Computed values

Ti$_{0.5}$Zr$_{0.5}$C (space group Fm$\bar{3}$m, #225), statistically disordered mixed crystal | r²SCAN | formation energy per atom -0.91 eV/atom
nickel diselenide (space group P$\bar{3}$m1, #164) | r2SCAN+rVV10 | formation energy per atom -0.34 eV/atom [observed: NiSe2 (Pa-3): formation enthalpy = -26 kcal/mol (298 K)]
molybdenum ditelluride (space group P6$_{3}$mc, #186) | r2SCAN+rVV10 | formation energy per atom -0.30 eV/atom [observed: MoTe2 (P21/m): formation enthalpy = -84 kJ/mol (powder, 298.15 K, quoted from O'Hare and Hope)]
zinc telluride (space group Cmcm, #63) | r2SCAN+rVV10 | formation energy per atom -0.26 eV/atom [observed: ZnTe (F-43m): formation enthalpy = -28.5 kcal/mol (298 K)]